Computed values

* SnBi2S2Te2 (I-4m2): PBE ρ 6.656 g/cm^3, mean distance to the closest neighbouring atom 2.939 Å, unit-cell edge length a 6.136 Å, unit cell dimension c 11.34 Å, average nearest-neighbor distance at the 6-coordinate Bi site 3.050 Å
* Ta2O5 (Pmm2), -0.5% uniaxial strain along [100]: MACE-MPA-0 (machine-learned potential) (remark: doubtful) strain energy 0.684 meV/atom, applied uniaxial stress (σ > 0 for tension) -3.430 GPa
* 4H-carborundum, +1% axial strain in the [0001] direction: PBEsol directional harmonic mean hole mass ⟨1/m_h*⟩⁻¹ 0.694 mₑ; vs experiment: unstrained SiC (4H, P63mc): hole mass = 1 m_e (300 K)
* TiSiC2 (P3m1): PET-OMAD-S (machine-learned potential) elastic stiffness c44 52.11 GPa
* Nb2Ti3N5 (I4/mmm): MACE-MPA-0 (machine-learned potential) B_0 274 GPa
* CsTlBr2 (P-3m1): PBE atomic volume 44.3 A^3/atom
* Cs2PdC2 (P-3m1), at 0.5 GPa: PBE unit-cell edge length a 5.680 Å, unit cell dimension c 5.299 Å, ρ 4.445 g/cm^3, mean distance to the closest neighbouring atom 2.242 Å, shortest Pd nearest-neighbour distance 2.015 Å, distance from palladium to the furthest atom in its first coordination sphere 2.015 Å; vs experiment: Cs2PdC2 (P-3m1) at ambient pressure: a = 5.624 Å (X-ray powder diffraction)
* WMoS2Se2 (P-6m2), +3% biaxial strain in the (0001) plane, other dimensions held: PET-OMat-S+D3(BJ) (machine-learned potential) strain energy 25.43 meV/atom, average in-plane normal stress (+ tensile, − compressive) 6.896 GPa
* Pb3SnTe4 (P4/mmm): AM05 atomic volume 33.6 A^3/atom
* ordered In0.5Al0.5P0.5As0.5 (R3m), -1% equibiaxial strain in (0001): SevenNet-l3i5 (machine-learned potential) strain energy 1.954 meV/atom, average in-plane normal stress (+ tensile, − compressive) -1.282 GPa
* K2CaH2Cl2 (P4/mmm): LDA (remark: doubtful: it includes the strain energy of another functional's geometry) formation energy from the elements -1.40 eV per atom
* ordered In0.5Ga0.5AlO3 (Cm): revPBE directional harmonic mean hole mass ⟨1/m_h*⟩⁻¹ 3.583 mₑ